Calculated properties

We ran LAK on SiO2 in C222_1 (+3% [001] uniaxial strain, lateral dimensions fixed) and found that its calculated direct band gap is 5.951 eV. In the lab, unstrained SiO2 (P42/mnm) shows an optical gap of 8.75 eV (single crystal, 290 K, optical absorption threshold).

When Cu8O2SeS in F-43m (-3% biaxial strain in the (001) plane) is calculated with GGA-PBEsol, the calculated direct band gap is 0.853 eV.

When SnSi4C5 in P3m1 (+0.8% biaxial strain in the (0001) plane) is calculated with GGA-PBEsol, the calculated direct band gap is 2.145 eV.

When Hf5S2Se8 in P-3m1 (ordered, space group P-3m1, 10% unlike pairs) is calculated with PBE+D3(BJ), the calculated direct band gap is 1.157 eV.

We ran HSE06@PBE on Ge2SiN4 in Cc ((100) biaxial strain, ε = -1.5%) and found that its calculated direct band gap is 4.324 eV.

We ran AM05 on CSi2O6 in C2 and found that its calculated direct band gap is 6.417 eV.

When CdSb2TiS6 in R3 is calculated with GGA-PBEsol, the calculated direct band gap is 0.887 eV.

We ran HSE06@PBE on Au6GaAlF12 in R-3m (at 20 GPa) and found that its calculated direct band gap is 1.436 eV.

When Sn2SeTe in Amm2 (+3% biaxial strain in the (001) plane, other dimensions held) is calculated with TPSS (remark: doubtful), the calculated direct band gap is 0.569 eV.

When the lead zinc tin selenide PbZnSnSe4 in I-4 (+2% [001] uniaxial strain) is calculated with DFT-LDA, the calculated direct band gap is 1.086 eV.

When Ge2SeTe in Cm (applied [100]–[010] shear of +3.6%) is calculated with r2SCAN meta-GGA (remark: doubtful: a label or description may not fit the structure that was computed), the calculated direct band gap is 0.736 eV.

When Sr2HfSnO6 in I4/m (-1.5% biaxial strain in the (001) plane) is calculated with r2SCAN meta-GGA, the calculated direct band gap is 5.224 eV.

When K2ClBr in R-3m ((0001) biaxial strain, ε = -0.5%) is calculated with GW (G0W0 from PBE), the calculated direct band gap is 7.277 eV.

We ran GW (G0W0 from PBE) on Sn2ZnS2Se in P3m1 and found that its calculated direct band gap is 2.602 eV.

We ran HSEsol on MgPb3O4 in I4mm (+0.75% biaxial strain in the (001) plane) and found that its calculated direct band gap is 3.088 eV.

We ran GFN1-xTB (tight binding) on tungstenite (WS2) in P6_3/mmc (remark: doubtful: it relaxed to a cell whose proportions differ from the given one's by over 8%) and found that its calculated direct band gap is 2.152 eV. In the lab, WS2 (P63/mmc) shows a smallest direct gap of 2.0 eV (300 K, A exciton transition energy, exciton binding not added).

We ran GW (G0W0 from PBE) on LiF2H in R-3m ((0001) biaxial strain, ε = +1%) and found that its calculated direct band gap is 12.57 eV.

When the cadmium zinc oxide CdZnO2 in P3m1 is calculated with LAK, the calculated direct band gap is 0.390 eV.

When alpha-Si3N4 in P31c (+0.5% biaxial strain in the (11-20) plane) is calculated with HSE06+D4, the calculated direct band gap is 6.186 eV. Experimentally, unstrained Si3N4 (P31c) has an optical gap of 5.6 eV (powder, diffuse reflectance edge).

When zinc blende HfC is calculated with r2SCAN meta-GGA, the calculated direct band gap is 0.576 eV.

When 4H-SiC (under 6 GPa) is calculated with GW (G0W0 from PBE), the calculated direct band gap is 4.314 eV. When SiC (cubic, F-43m) at ambient pressure is measured, the smallest direct gap is 6.0 eV (300 K).

When In2Sc3N5 in C2/m (on the lattice of Y2Sc3N5) is calculated with revPBE, the calculated direct band gap is 1.640 eV.

We ran r2SCAN meta-GGA on In2PAs in R3m and found that its calculated direct band gap is 0.446 eV.

When a sheet of CuBr is calculated with HSE06 hybrid DFT, the calculated direct band gap is 3.262 eV.